{"formula": "CaCoNiP2", "sg": "I-4m2", "xc": "PBEsol", "unit-cell edge length a [angstrom]": 3.838, "c [angstrom]": 9.355, "theoretical density [g/cm3]": 5.295, "average nearest-neighbour interatomic distance [angstrom]": 2.386, "distance from calcium to the closest atom in its first coordination shell [angstrom]": 2.958, "longest Ca–X distance (X = first-shell neighbor) [angstrom]": 3.025}
{"formula": "orthorhombic TaLiO3", "sg": "Cmcm", "experimental value": "TaLiO3 (R3c): volume 10.57 Å³/atom (293 K, diffraction)", "xc": "PET-OMAD-S (machine-learned potential)", "volume per atom [Å^3/atom]": 13.9}
{"formula": "rhombohedral Ni3FeAgLiO8", "sg": "R3m", "xc": "r2SCAN", "remark": "doubtful: it includes the strain energy of another functional's geometry", "heat of formation [eV per atom]": -1.12}
{"formula": "orthorhombic ordered Sc0.625In0.375N", "sg": "Pmm2", "xc": "PBE", "calculated E_g^dir [eV]": 0.980}
{"formula": "Ge3Si", "sg": "R3m", "case": "-2% biaxial strain in the (10-10) plane", "xc": "GFN1-xTB (tight binding)", "remark": "doubtful: the gap is so narrow that the bands may be crossed or inverted", "calculated band-gap energy [eV]": 0.06}
{"formula": "monoclinic PtTaS4", "sg": "P2/m", "case": "at 1 GPa", "xc": "r2SCAN+D3(BJ)", "unit-cell edge length a [angstrom]": 5.547, "unit-cell parameter b [angstrom]": 3.499, "c [angstrom]": 5.981, "theoretical density [g/cm3]": 7.213, "average nearest-neighbour interatomic distance [angstrom]": 2.418, "distance from tantalum to the closest atom in its first coordination shell [angstrom]": 2.427}
{"formula": "hexagonal InLa3", "sg": "P63/mmc", "case": "-1.2% biaxial strain in the (10-10) plane", "xc": "vdW-DF", "D(E) averaged from about 0.2 eV below to about 0.2 eV above E_F [states/eV per atom]": 1.518, "strain energy [meV per atom]": 1.101, "average in-plane stress (σ_xx + σ_yy)/2 (tensile > 0) [GPa]": -0.586}
{"formula": "tetragonal ordered Hf0.5Zr0.5C", "sg": "P4/mmm", "xc": "PBEsol", "remark": "without LO-TO splitting", "ω_max(Γ) [cm⁻¹]": 562}
{"formula": "monoclinic SiCO4", "sg": "P21", "xc": "SevenNet-0 (machine-learned potential)", "heat of formation [eV per atom]": -1.84}
{"formula": "Ruddlesden-Popper Sr2ZrO4", "sg": "I4/mmm", "case": "-3% biaxial strain in the (001) plane", "xc": "PBEsol", "remark": "doubtful", "electron effective mass m* [m0]": 0.49}
{"formula": "orthorhombic In8N7As", "sg": "Fmm2", "xc": "PBEsol", "volume per atom [Å^3/atom]": 16.7}
{"formula": "hexagonal NbP", "sg": "P-6m2", "xc": "PBE", "D(E) averaged from about 0.2 eV below to about 0.2 eV above E_F [states/eV per atom]": 0.277}
{"formula": "Cu", "sg": "Fm-3m", "xc": "AM05", "remark": "doubtful", "average Fermi velocity [10⁵ m/s]": 10.81}
{"formula": "Cd2SnS2Te", "sg": "Imm2", "xc": "AM05", "heat of formation [eV per atom]": -0.39}
{"formula": "rhombohedral Se", "sg": "R-3", "experimental value": "band gap 1.9 eV (rhombohedral (Se6 rings))", "xc": "r2SCAN", "calculated band-gap energy [eV]": 1.46}
{"formula": "orthorhombic In2ZnSe4", "sg": "Aem2", "xc": "r2SCAN", "electron effective mass m* [m0]": 0.14}